Computed values

| formula | space group | case | method | remark | result | experiment |
|---|---|---|---|---|---|---|
| SnO$_2$ (tin(IV) oxide) | #154 | - | M06-HF | - | calculated E$_g$ 10.50 eV | SnO2 (P42/mnm): band gap 3.6 eV (300 K, optical) |
| CuCo$_3$ | #123 | - | DFT-PBEsol | - | lowest optical phonon frequency at Γ (imaginary shown as negative) 147.4 cm⁻¹ | - |
| Zr$_3$Hf$_2$N$_4$ | #164 | - | DFT-HSE06 | - | density of states within about 0.2 eV of the Fermi energy 0.334 states/eV per atom | - |
| AlNbO$_4$ (aluminum orthoniobate) | #65 | - | DFT (LDA) | doubtful: it includes the strain energy of another functional's geometry | formation energy -3.15 eV atom⁻¹ | - |
| ZrGeO$_4$ (zirconium orthogermanate) | #65 | under biaxial strain of +0.75% in the (001) plane | MACE-MPA-0 (machine-learned potential) | - | mean atomic volume 11.6 A^3/atom | unstrained ZrGeO4 (I41/a): volume 10.41 Å³/atom (diffraction) |
| SnPb$_7$Te$_8$ | #123 | - | PET-OMat-S (machine-learned potential) | - | bulk modulus B$_0$ 37 GPa | - |
| Cu$_3$ZrS$_4$ | #121 | - | PET-MAD-S 1.6 (machine-learned potential) | - | mean atomic volume 19.1 A^3/atom | - |
| InFe$_2$Ta | #225 | - | DFT-r2SCAN | - | formation energy 0.16 eV atom⁻¹ | - |
| 3R-NbS2 | R3m | - | vdW-DF3-opt2 | - | density of states within about 0.2 eV of the Fermi energy 0.936 states/eV per atom; average v$_F$ 2.283 10⁵ m/s | - |
| SnCsSb | #160 | - | LDA (VWN) | doubtful: the gap is so narrow that the bands may be inverted | hole effective mass m$_h$* harmonically averaged over directions 0.168 m_e | - |
| Zr2Al3Ge | Pmm2 | - | DFT-PBEsol | without LO-TO splitting | highest-frequency Γ mode without LO–TO splitting 463 cm⁻¹ | - |
| TiHfTe$_4$ | #44 | - | DFT-PBEsol | - | mean atomic volume 27.9 A^3/atom | - |